Simulation summary

## TlSbTi₂O₆ (Amm2, no. 38)
mBJ results
computed minimum vertical band gap: 2.069 eV

## C15 Pt₂La (Fd-3m, no. 227)
DFT-r2SCAN results
atomic volume: 19.9 Å³/atom
expt.: volume = 19.58 Å³/atom (diffraction)

## indium metal (In) (Pm-3m, no. 221)
DFT-PBE results
electronic DOS in a window of about ±0.2 eV centered on the Fermi energy: 0.571 states/eV per atom
average Fermi velocity: 12.92 10⁵ m/s

## gallium monosulfide (GaS), ultrathin sheet, on the lattice of GaSe
PBE+D3(BJ) results
valence band maximum below the vacuum level: 6.03 eV

## AuNaO (P4/mmm, no. 123)
SevenNet-l3i5 (machine-learned potential) results
frequency of the lowest Γ-point optical mode (negative values denote imaginary frequencies): 92.88 cm^-1

## Mo₂Se₃Te (P3m1, no. 156), -1.5% uniaxial strain along [11-20]
optB88-vdW results
atomic volume: 22.7 Å³/atom

## PdNiGe (P4/nmm, no. 129)
DFT-PBEsol results
remark: doubtful
electronic DOS in a window of about ±0.2 eV centered on the Fermi energy: 0.154 states/eV per atom

## hexagonal CoMnGe, +2.4% biaxial strain in the (0001) plane, other dimensions held
SevenNet-l3i5 (machine-learned potential) results
strain energy: 15.24 meV per atom
⟨σ∥⟩ (tension positive): 7.549 GPa

## Co₂FeSi (Fm-3m, no. 225), +0.5% biaxial strain in the (001) plane
DFT-PBE results
average Fermi velocity: 2.941 10⁵ m/s
maximum spin magnetic moment on a single atom: 2.841 μB
expt.: unstrained Co2FeSi (L2_1 full Heusler, Fm-3m): ordered moment = 2.6 μB (for Fe, 300 K, XMCD at L2)

## Pd2Co3 (R-3m)
MACE-MPA-0 (machine-learned potential) results
remark: without LO-TO splitting
top zone-centre optical mode: 246 cm^-1

## GaSc₄N₅ (R-3m, no. 166), on the lattice of Sc4InN5
DFT (LDA) results
computed Eg: 0.28 eV

## AlIn₃P₃Sb (Amm2, no. 38)
r2SCANh results
computed minimum vertical band gap: 1.021 eV